formula	space group	system	theory	remark	result	experimental value
FeSi-type RuGe	-	(001)-oriented surface, 7.3 Å film	PBE	-	average nearest-neighbor distance ⟨dNN⟩ 2.484 Å; height difference between the highest and lowest nuclei in the film 5.820 Å; shortest interatomic distance d_min 2.474 Å	-
In2TeSe	P3m1	-	LDA	-	V/N 31.1 Å^3/atom	-
GeSi5	P-1	-	GFN1-xTB (tight binding)	-	calculated largest spacing between adjacent energy levels near the Fermi level 0.467 eV; calculated HOMO-LUMO gap 0.467 eV	-
Mo3ReS5TeSe2	Pm	-	r2SCAN	doubtful: it includes the strain energy of another functional's geometry	E_form -0.65 eV/atom	-
15R-SiC	R3m	boron replacing carbon (site 1 of 5), 1 in 20	r2SCAN	-	calculated largest spacing between adjacent energy levels near the Fermi level 1.721 eV; calculated HOMO-LUMO gap 0.000 eV	undoped SiC (15R, R3m): band gap = 3.0 eV (indirect)
CdCl2	R-3m	-	vdW-DF-cx	-	V/N 24.7 Å^3/atom	volume = 24.94 Å³/atom (diffraction)
Ni2MnIn	Fm-3m	-	LDA	-	density of states within about 0.2 eV of the Fermi energy 0.662 states/eV per atom; mean Fermi velocity ⟨vF⟩ 4.580 10⁵ m/s; spin polarisation in the vicinity of the Fermi level -31.81 %; largest atomic spin magnetic moment 3.417 μB	ordered moment = 3.7 μB (for Mn, 15 K, XMCD)
In	Fm-3m	(110)-oriented surface, 8.5 Å film	PBE	-	calculated bandgap 0.00 eV	bulk In (phase not stated): band gap = 0 eV (a metal, no gap)